With r2SCAN, we obtain for K2NiF6 [P63mc] a calculated bandgap of 2.54 eV.
With HSE06, we obtain for chalcopyrite CuBS$_{2}$ a calculated bandgap of 2.74 eV. In experiments on CuBS2 (I-42d), the optical gap is 3.61 eV (at an unstated temperature, by diffuse reflectance, on a powder).
With r2SCAN, we obtain for ThPt$_{15}$In$_{2}$Sn$_{2}$ [P4/mmm] a calculated bandgap of 0.00 eV.
Calculations on KGaTe$_{2}$ [C2/c] with HSE06 yield a calculated bandgap of 2.12 eV.
With HSE06, we obtain for In$_{2}$SiTe [I-42d] a calculated bandgap of 1.10 eV.
With HSE06, we obtain for Ba2SiSb2As2 [Fdd2] a calculated bandgap of 0.71 eV.
Calculations on Cu3HfTe3I [R3m] with r2SCAN+rVV10 yield a calculated bandgap of 1.40 eV.
With HSE06, we obtain for lead monotelluride [P6$_{3}$/mmc] a calculated bandgap of 0.80 eV. In experiments on PbTe (face-centred cubic), the band gap is 0.29 eV.
Calculations on AgCdAlTe$_{3}$ [C222$_{1}$] with r2SCAN yield a calculated bandgap of 1.43 eV.
Calculations on RaTiS$_{3}$ [P6$_{3}$/mmc] with r2SCAN+rVV10 yield a calculated bandgap of 0.00 eV.
Calculations on Ag$_{2}$GaAlO$_{4}$ [P-3m1] with HSE06 yield a calculated bandgap of 2.42 eV.
Calculations on 2H-molybdenum(IV) selenide with G0W0 with spin-orbit coupling yield a calculated bandgap of 1.30 eV. Measurements on it find a band gap of 1.09 eV (indirect).
With G0W0 with spin-orbit coupling, we obtain for HgGa2Te4 [P212121] a calculated bandgap of 1.23 eV.
With HSE06, we obtain for Bi$_{2}$SnS$_{4}$ [Pnma] a calculated bandgap of 1.35 eV. As measured, Bi2SnS4 (hexagonal) has a band gap of 0.54 eV.
Calculations on boron monophosphide [P6$_{3}$/mmc] with r2SCAN+rVV10 yield a calculated bandgap of 0.85 eV. Experimentally, BP (F-43m) has a band gap of 2.0 eV (300 K).
Calculations on Zr$_{3}$Co$_{3}$CuSnBi$_{2}$ [Imm2] with HSE06 yield a calculated bandgap of 0.68 eV.
With DD-r2SCANH with spin-orbit coupling, we obtain for Zn$_{2}$SnGeP$_{4}$ [I-4] a calculated bandgap of 1.84 eV.
With r2SCAN+rVV10, we obtain for KAu$_{8}$Ga$_{14}$ [I4/mmm] a calculated bandgap of 0.00 eV.
Calculations on ZrSnO$_{4}$ [P2/c] with DD-r2SCANH with spin-orbit coupling yield a calculated bandgap of 6.23 eV.
Calculations on BaCaMgWN$_{4}$ [P2$_{1}$/c] with DD-r2SCANH with spin-orbit coupling yield a calculated bandgap of 3.94 eV.
Calculations on In$_{4}$Sn$_{3}$ [R-3m] with r2SCAN yield a calculated bandgap of 0.00 eV.
With PBE0, we obtain for burnt lime a calculated bandgap of 6.05 eV. When it is measured, the band gap is 7.0 eV.
Calculations on CdZnI4 [I-4] with r2SCANh yield a calculated bandgap of 3.78 eV.
With HSE06, we obtain for Os$_{3}$Ge$_{4}$As$_{3}$ [Im-3m] a calculated bandgap of 0.88 eV.